Calculations on a two-dimensional crystal of GaTe (biaxial strain ε∥ = +1%) with PET-MAD-S 1.6 (machine-learned potential) yield a lowest q = 0 optical phonon frequency ν_opt (minus sign if imaginary) of 44.64 1/cm.
With r2SCAN, we obtain for LaTeVO6 (Cc) a magnetic moment of 0.22 μ_B/atom.
Calculations on InAu2Sb (P-6m2) with SevenNet-0 (machine-learned potential) yield a lowest q = 0 optical phonon frequency ν_opt (minus sign if imaginary) of 37.24 1/cm.
With PET-OMAD-S (machine-learned potential), we obtain for a two-dimensional crystal of MoSSe (+3.6% uniaxial strain along the shortest lattice vector) (remark: without LO-TO splitting) a maximum zone-center phonon frequency (no LO-TO splitting) of 426 1/cm.
With PBE, we obtain for MgSe (P63mc) (remark: without LO-TO splitting) a maximum zone-center phonon frequency (no LO-TO splitting) of 313 1/cm.
Calculations on Cs4ClBr3 (Cmmm) (-0.5% biaxial strain in the (001) plane) with HSE06@PBE yield a calculated band gap of 5.50 eV.
Calculations on BaPO3 (P21/c) with PBEsol yield a volume of 17.5 A^3/atom.
With PBE, we obtain for Mn2FeNiP2 (Pmc21) a volume of 11.4 A^3/atom.
Calculations on zinc-blende Si0.5Ge0.5 (F-43m) with HSE06@PBE yield a calculated band gap of 1.09 eV. Experimentally, Si0.5Ge0.5 (alloy, amorphous) has an optical gap of 1.45 eV (film, hydrogenated a-Si,Ge:H, about 50 at.% Ge, glow discharge, Tauc plot).
Calculations on Th2N2Se (I4/mmm) with LDA yield a direction-averaged hole mass mh (harmonic mean) of 0.394 m₀.
With PBEsol, we obtain for Y3Ir2Ga2Sb2 (C2/m) (uniaxial strain ∥ [001]: +0.5%) a volume of 20.4 A^3/atom.
Calculations on B2 PdMn (Pm-3m) (+3% biaxial strain in the (110) plane) with LDA yield a volume of 14.1 A^3/atom. In the lab, unstrained PdMn (Pm-3m) shows a volume of 15.63 Å³/atom (diffraction).
With PBEsol, we obtain for L12 YAl3 a bulk modulus B of 81 GPa.
With GW (G0W0 from PBE), we obtain for Al3PAs2 (I-4m2) a calculated band gap of 2.13 eV.
Calculations on Ga2Al3P2As3 (Imm2) (biaxially strained by -1% in the (100) plane) with PBE yield a volume of 22.1 A^3/atom.
Calculations on CuHFCl (R3m) (under biaxial strain of +2% in the (0001) plane, other dimensions fixed) with LDA yield an E_strained − E_unstrained of 4.100 meV atom⁻¹ and an average in-plane stress (tensile positive) of 2.082 GPa.
Calculations on ordered FeS0.5Se0.5 (P21/m) with PBEsol yield a maximum local spin moment of 2.524 μB.
Calculations on Ru2Co2PtAl5 (P4mm) with PBE yield a magnetic moment of 0.03 μ_B/atom.
Calculations on Li5AgCl6 (C2/m) (+1% biaxial strain in the (010) plane) with LDA yield a unit cell dimension a of 18.82 Å, a lattice parameter b of 3.534 Å, a c lattice constant of 6.267 Å, a theoretical density of 3.000 g/cm^3, a mean NN distance of 2.506 Å and a d_min(Cl–first shell) of 2.468 Å.
With MACE-MPA-0 (machine-learned potential), we obtain for VSbO5 (Amm2) a volume of 13.1 A^3/atom.
Calculations on ZrGeO4 (P21/c) with PBEsol yield a theoretical density of 5.738 g/cm^3, a mean NN distance of 1.924 Å, a unit cell dimension a of 5.524 Å, a lattice parameter b of 4.657 Å, a c lattice constant of 5.492 Å and a β angle of the conventional unit cell of 111.0 deg.
With PET-OMAD-S (machine-learned potential), we obtain for a sheet of HfSnSe2Te2 (+4.8% biaxial strain in its plane) an E_strained − E_unstrained of 34.32 meV atom⁻¹ and a mean normal membrane stress (tension positive) of 2.350 N/m.
With PBE, we obtain for AuIn2Sb2 (P-3m1) (2 GPa) (remark: doubtful: the cells may differ in a second way, such as a distortion that only some of them made, so their differences needn't come from the stated change) a unit cell dimension a of 3.322 Å, a c lattice constant of 25.83 Å, a theoretical density of 9.013 g/cm^3, a mean NN distance of 3.134 Å and a relative change in volume ΔV/V0 of -4.184 %.
Calculations on Ga2AlN3 (P3m1) (3 GPa) with GLLB-SC yield a me* of 0.26 m₀.